Calculated properties

Al3InP4 (P-43m), +0.5% biaxial strain in the (001) plane
functional: GFN1-xTB (tight binding)
strain-induced change in total energy: 0.310 meV atom⁻¹
half-trace of the in-plane stress tensor (compression negative): 0.437 GPa

Cd1 Hg1 Se4 Zn2 (P3m1), +3% biaxial strain in the (0001) plane, other dimensions held
functional: r²SCAN
theoretical direct band gap: 0.605 eV

Ba3 O9 Sr1 Ta2 (P3̄m1), +2% biaxial strain in the (11-20) plane, other dimensions held
functional: AM05
remark: doubtful
reciprocal of the direction-averaged inverse hole effective mass: 1.820 m_0

hexagonal ZnTe (P6₃mc), -0.5% biaxial strain in the (0001) plane
functional: PBE+D3(BJ)
volume per atom: 28.0 Å^3/atom
lab value: unstrained ZnTe (P63mc): volume = 27.59 Å³/atom (diffraction)

Al1 C1 Mn3 (Pm3̄m), -2.4% uniaxial strain along [110]
functional: PBE
average DOS within approximately ±0.2 eV of the Fermi level: 0.760 states/eV per atom
spin polarization near the Fermi level: -41.92 %
maximum site-projected spin moment: 1.340 μ_B
strain-induced change in total energy: 6.429 meV atom⁻¹
tension-positive uniaxial stress: -7.834 GPa
lab value: unstrained Al1 C1 Mn3 (perovskite type, Pm-3m): ordered moment = 1.25 μB (for Mn)

monoclinic NaOH, +3% uniaxial strain along [010]
functional: GW (G0W0@PBE)
theoretical direct band gap: 5.886 eV

ordered W₀.₅Mo₀.₅N (P3̄m1), -1% biaxial strain in the (0001) plane
functional: PBE
average DOS within approximately ±0.2 eV of the Fermi level: 0.450 states/eV per atom
Fermi-surface average of vF: 7.253 10⁵ m/s
strain-induced change in total energy: 4.380 meV atom⁻¹
half-trace of the in-plane stress tensor (compression negative): -6.906 GPa

Cd1 Fe1 O2 (P4/mmm)
functional: SevenNet-l3i5 (machine-learned potential)
K0: 135 GPa

RhCo3Ni4Al8 (P4/mmm), +2.4% uniaxial strain along [001]
functional: r²SCAN
volume per atom: 11.8 Å^3/atom

GaAl3N4 (Pm), +2.25% biaxial strain in the (001) plane
functional: PBEsol
length of lattice vector a: 5.157 angstrom
cell parameter along the b axis: 3.200 angstrom
length of lattice vector c: 5.343 angstrom
density ρ: 3.892 g/cm³
average nearest-neighbor distance ⟨dNN⟩: 1.909 angstrom
shortest Ga–neighbor distance in the first coordination shell: 1.954 angstrom

Co1 Fe2 Ni1 (I4/mmm)
functional: MACE-MPA-0 (machine-learned potential)
K0: 150 GPa

rock salt CsBr, at 1 GPa
functional: PBE
static dielectric constant ε0: 5.2
lab value: CsBr (B2, Pm-3m) at ambient pressure: static permittivity = 6.5 (at 0.97 MHz)